We ran DFT-PBEsol on monoclinic Au4 Ca3 Li4 Y1 in Cm, monoclinic and found that its formation energy is -0.52 eV per atom.
When tetragonal Na1 Rb1 Si2 Tl2 in P4mm, tetragonal is calculated with DFT-HSE06 (remark: doubtful: it includes the strain energy of another functional's geometry), the formation energy is 0.24 eV per atom.
When orthorhombic Mn1 Zn5 in Cmmm, orthorhombic is calculated with DFT-PBEsol, the lowest Γ-point phonon frequency excluding acoustic modes (imaginary reported as negative) is 118.2 cm-1.
We ran PET-MAD-S 1.6 (machine-learned potential) on tetragonal Br1 F4 Li1 in I-4, tetragonal (remark: doubtful: it relaxed to a cell whose proportions differ from the given one's by over 8%) and found that its formation energy is -1.70 eV per atom.
When HP3-silicon(IV) sulfide (uniaxial strain ε = +0.75% along [110]) is calculated with DFT-PBEsol, the atomic volume is 21.8 Å³/atom. Experimentally, unstrained SiS2 (I-42d) has a volume of 21.34 Å³/atom (diffraction).
When Ta3NbCo4Ge4 in P-43m (+0.5% uniaxial strain along [110]) is calculated with DFT-r2SCAN, the calculated Eg^dir is 1.711 eV.
We ran DFT-HSE06 on Pd7Ni in Fm-3m and found that its formation energy is -0.07 eV per atom.
When tetragonal As1 Pd5 Si1 in P4/mmm, tetragonal is calculated with MACE-MPA-0 (machine-learned potential) (remark: without LO-TO splitting), the maximum zone-center phonon frequency (no LO-TO splitting) is 250 cm-1.
When BaSrAg4Ge2Si2 in Amm2 is calculated with DFT-HSE06, the DOS near EF (about ±0.4 eV) is 0.291 states/eV per atom and the excess enthalpy over a mechanical mixture of I4mm SrAg2GeSi and I4mm BaAg2GeSi is 4.415 meV atom⁻¹.
We ran DFT-r2SCAN on tetragonal Cd1 Mg2 S5 Zn2 in I-4m2, tetragonal ((001)-plane biaxial strain: +3%, cell clamped out of plane) and found that its strain energy is 16.42 meV atom⁻¹ and its average in-plane stress (tensile positive) is 3.764 GPa.
We ran sX-LDA on rhombohedral Al1 As5 Ga2 In2 in R3m, rhombohedral and found that its calculated energy gap is 0.43 eV.
When ZrPdZnIn in Imm2 is calculated with DFT-PBEsol, the DOS near EF (about ±0.4 eV) is 0.371 states/eV per atom and the highest Gamma-point phonon wavenumber of the calculated cell is 203.3 cm-1.
When tetragonal Mo1 Ti2 Zr1 in P4/mmm, tetragonal is calculated with DFT-PBEsol, the in-plane ρ0 × λ (⊥ c) is 5.360 10⁻¹⁶ Ω m² and the ρλ product along [001] is 10.19 10⁻¹⁶ Ω m².
We ran PET-OMAD-S (machine-learned potential) on CuY2ScN in P4/mmm and found that its second-order elastic constant C44 is 52.34 GPa, its Poisson's ratio (Hill) is 0.244, its polycrystalline longitudinal sound velocity is 5.608 km s⁻¹, its transverse elastic wave velocity in the polycrystal is 3.261 km s⁻¹ and its ΘD (elastic) is 403.4 K.
We ran DFT-r2SCAN on tetragonal aluminum orthotantalate (AlTaO4) in I4_1/a, tetragonal and found that its εs is 20.6.
We ran DFT-r2SCAN on tetragonal B1 Co1 Lu1 N1 in P4/nmm, tetragonal and found that its phonon-limited basal-plane resistivity at room temperature is 13.89 micro-ohm cm, its phonon-induced electrical resistivity in the c direction at room temperature is 17.43 micro-ohm cm, its λ is 0.106 and its electron mean free path at room temperature is 22.01 nm.
When tetragonal Ba1 Pd1 Si2 Sn1 in I4mm, tetragonal is calculated with DFT-r2SCAN, the formation energy is -0.50 eV per atom.
When orthorhombic nickel monosilicide (NiSi) in Pmmn, orthorhombic (+2.25% [001]/[010] shear strain) is calculated with DFT-r2SCAN, the DOS near EF (about ±0.2 eV) is 0.258 states/eV per atom, the Fermi velocity averaged over the Fermi surface is 5.995 10⁵ m/s, the strain energy is 2.469 meV atom⁻¹ and the shearing stress (τ) is 3.106 GPa.
When SrCd2O3 in Immm is calculated with r2SCAN+D4, the formation energy is -1.79 eV per atom.
When rhombohedral Se2 Te1 in R-3m, rhombohedral ((0001)-plane biaxial strain: +3%, cell clamped out of plane) is calculated with vdW-DF-C09, the calculated energy gap is 0.00 eV.
When Ti3WAu2 in P4/mmm is calculated with HISS (remark: doubtful), the highest spin moment of any atom is 1.153 μ_B.
When monoclinic Ge3 Si3 Sn2 in Pm, monoclinic (uniaxial strain ε = +2% along [001]) is calculated with BEEF-vdW (remark: without LO-TO splitting), the maximum zone-center phonon frequency (no LO-TO splitting) is 367 cm-1.
When orthorhombic Cl6 Fr2 K1 Tl3 in Amm2, orthorhombic is calculated with DFT-r2SCAN, the hole effective mass (harmonic mean over directions) is 0.856 mₑ.
We ran DFT-r2SCAN on B2 cobalt monoaluminide in Pm-3m, cubic (+4.5% [001]/[110] shear strain) and found that its lowest Γ-point phonon frequency excluding acoustic modes (imaginary reported as negative) is 316.5 cm-1.